Simulation summary

According to MACE-MPA-0 (machine-learned potential), L12 Ni3Pt [Pm-3m] has a volume of 12.2 Å³/atom.

At the LDA level, PtTe2 [P-3m1] shows a volume of 23.8 Å³/atom. As measured, it has a volume of 24.43 Å³/atom (diffraction).

At the LDA level, B2 RuTi [Pm-3m] shows a volume of 13.8 Å³/atom. In the lab, it shows a volume of 14.42 Å³/atom (diffraction).

At the GGA-PBEsol level, CsCl-type ZnY ((111) biaxial strain, ε = +1%) shows a volume of 22.1 Å³/atom. In the lab, unstrained ZnY (Pm-3m) shows a volume of 22.56 Å³/atom (diffraction).

At the PBE+D3(BJ) level, TaW2HfS8 [P-6m2] shows a volume of 18.7 Å³/atom.

At the LDA level, SnGe3Si2N8 [Pm] (+0.5% biaxial strain in the (001) plane) shows a volume of 12.1 Å³/atom.

At the r²SCAN level, epsilon-ZrH2 [I4/mmm] (at 8 GPa) shows a volume of 8.7 Å³/atom. As measured, ZrH2 (I4/mmm) at ambient pressure has a volume of 9.13 Å³/atom (diffraction).

At the GFN1-xTB (tight binding) level, Pb2SeTe [Pmc21] shows a volume of 29.2 Å³/atom.

At the GGA-PBE level, Mn3CdLi2O8 [#166] ((11-20) biaxial strain, ε = -1.5%) shows a volume of 11.2 Å³/atom.

According to GFN1-xTB (tight binding), ordered Ga0.75Al0.25As [#115] ((001) biaxial strain, ε = -1%) has a volume of 23.2 Å³/atom.

At the SevenNet-0 (machine-learned potential) level, MnVO4 [#65] shows a volume of 10.7 Å³/atom.

According to GGA-PBEsol, LaFeSi [P4/nmm] (at 10 GPa) has a volume of 17.1 Å³/atom.

According to MACE-MPA-0 (machine-learned potential), ilmenite-type lithium metaarsenate [#148] has a volume of 10.1 Å³/atom. Experiment gives it a volume of 9.48 Å³/atom (diffraction).

According to GFN1-xTB (tight binding), zincblende Si0.5Sn0.5 has a volume of 27.4 Å³/atom.

At the MACE-MPA-0 (machine-learned potential) level, MoZrN2 [#164] (under 2.5 GPa pressure) shows a volume of 11.3 Å³/atom.

According to rev-vdW-DF2, indium(I) bromide [#63] (uniaxially strained by -1% along [100]) has a volume of 32.1 Å³/atom. As measured, unstrained InBr (Cmcm) has a volume of 32.67 Å³/atom (diffraction).

At the PET-OMat-S (machine-learned potential) level, Pd5Pt3Si8 [#8] shows a volume of 15.2 Å³/atom.

According to GGA-PBEsol, wurtzite aluminum nitride ((0001) biaxial strain, ε = +3.6%) has a volume of 10.9 Å³/atom. Experiment gives unstrained AlN (P63mc) a volume of 10.43 Å³/atom (diffraction).

At the GFN1-xTB (tight binding) level, ordered Sn0.2Si0.8C [#160] (uniaxially strained by -1.5% along [11-20]) shows a volume of 11.6 Å³/atom.

At the GGA-PBE level, rutile-type silicon dioxide shows a volume of 8.1 Å³/atom. As measured, it has a volume of 7.75 Å³/atom (diffraction).

According to PET-MAD-S 1.6 (machine-learned potential), ordered Ge0.75Si0.25 [#166] ((0001) biaxial strain, ε = +1%) has a volume of 22.5 Å³/atom.

According to GGA-PBEsol, Mn2CaSb2 [#164] ((0001) biaxial strain, ε = -0.8%) has a volume of 24.0 Å³/atom.

At the WC level, LaCa2GeP [#99] shows a volume of 31.6 Å³/atom.

At the GGA-PBE level, Sn4S2SeTe [#12] ((100) biaxial strain, ε = +1%) shows a volume of 28.1 Å³/atom.

According to CHGNet 0.3.0 (machine-learned potential), TiPbO2S [#38] (under 12 GPa pressure) has a volume of 14.5 Å³/atom.

At the PET-OMat-S (machine-learned potential) level, B2 MnZn [Pm-3m] (-2.4% biaxial strain in the (001) plane) shows a volume of 13.7 Å³/atom. When unstrained MnZn (Pm-3m) is measured, the volume is 14.47 Å³/atom (diffraction).

At the GGA-PBEsol level, ordered MgSe0.5Te0.5 [#160] shows a volume of 29.6 Å³/atom.

According to GGA-PBE, Co6MoNb [#187] (uniaxially strained by -2.4% along [11-20]) has a volume of 11.6 Å³/atom.

At the GGA-PBE level, NiCo2RuSi8 [#10] ((100) biaxial strain, ε = -2.4%) shows a volume of 13.3 Å³/atom.

At the PET-OMAD-S (machine-learned potential) level, Au [Fm-3m] (at 16 GPa) shows a volume of 15.6 Å³/atom. In experiments on Au (Fm-3m) at ambient pressure, the volume is 16.96 Å³/atom (diffraction).

At the GGA-PBE level, Sr2TiSnO6 [P4/mbm] shows a volume of 12.9 Å³/atom.

At the LDA level, hexagonal tungstic oxide [#191] shows a volume of 14.8 Å³/atom. Experiment gives WO3 (P6/mmm) a volume of 14.99 Å³/atom (diffraction).